Computed values

Formula	Space group	Method	Volume [Å³/atom]	measured
GeS2	P1	HSE	42.4	GeS2 (I-42d): volume = 22.88 Å³/atom (diffraction)
Fe8Si	R-3	r²SCAN	11.6	-